Calculated properties

When Ta2PtPd [No. 65] (ε_biax = +1.5% in the (001) plane) is calculated with HSEsol, the calculated band gap is 0.00 eV.

As measured, unstrained Cu2GeS3 (Cc) has a band gap of 1.59 eV (exciton photoluminescence). When monoclinic Cu2GeS3 (uniaxial strain ε = +0.8% along [001]) is calculated with optB88-vdW, the calculated band gap is 0.20 eV.

When Ba10MgCd [No. 139] is calculated with DFT-HSE06, the calculated band gap is 0.00 eV.

When TiRhCuGa [No. 216] is calculated with DFT-HSE06, the calculated band gap is 0.00 eV.

When HgSn3Te3Se [No. 38] (using the PbSn3Te3Se cell parameters) is calculated with DFT-HSE06, the calculated band gap is 0.00 eV.

When Ga3Bi3Te4Se2 [No. 2] is calculated with GW (G₀W₀@HSE06), the calculated band gap is 0.20 eV.

When In4BiSb3S4 [No. 1] is calculated with r²SCAN+rVV10, the calculated band gap is 1.08 eV.

We ran r²SCAN+rVV10 on Ru2Al3 [No. 139] (+1.12% [100]/[001] shear strain) and found that its calculated band gap is 0.00 eV.

In experiments on Pb2SnSe3 (alloy, Fm-3m), the band gap is 0.1 eV (film, doped, 2 K, infrared Landau-level magneto-spectroscopy). We ran DFT-HSE06 on Pb2SnSe3 [No. 71] and found that its calculated band gap is 0.33 eV.

When VGeSb [I4mm] (on the lattice of VGeAs) is calculated with DFT-r2SCAN, the calculated band gap is 0.00 eV.

We ran LDA+U on CoAsO4 [No. 12] (ε_biax = +2.4% in the (100) plane) and found that its calculated band gap is 2.34 eV.

We ran AK13 on CsLiI2 [No. 71] and found that its calculated band gap is 6.72 eV.

Experimentally, Al (Fm-3m) has a band gap of 0 eV (a metal, no gap). When fcc Al is calculated with LAK, the calculated band gap is 0.00 eV.

We ran DFT-HSE06 on WGeSi [No. 15] and found that its calculated band gap is 0.00 eV.

When Hf2SiGe [Amm2] (on the lattice of Ti2SiGe) is calculated with MN12-L, the calculated band gap is 0.00 eV.

We ran rMGGAC on Li3TaSe4 [No. 215] (using the Li3TaS4 cell parameters) and found that its calculated band gap is 3.23 eV.

When CuAuSn8 [No. 21] is calculated with HISS, the calculated band gap is 0.00 eV.

When BaCN2 [No. 166] is calculated with DFT-PBEsol, the calculated band gap is 2.91 eV.

When TiRuW2N4 [No. 38] is calculated with DFT-HSE06, the calculated band gap is 0.00 eV.

When CrRh2Sn [I4/mmm] (-1% uniaxial strain along [110]) is calculated with HSE03, the calculated band gap is 0.00 eV.

We ran HISS on ZnCdSi2P3As [No. 1] and found that its calculated band gap is 2.29 eV.

When Rb5NaO2Te [No. 123] is calculated with DFT-HSE06, the calculated band gap is 1.62 eV.

When SrAlPt2Ga4 [No. 38] is calculated with DFT-HSE06, the calculated band gap is 0.00 eV.

When MnPd2PtO6 [Cmmm] is calculated with DFT-HSE06 (remark: doubtful), the calculated band gap is 0.27 eV.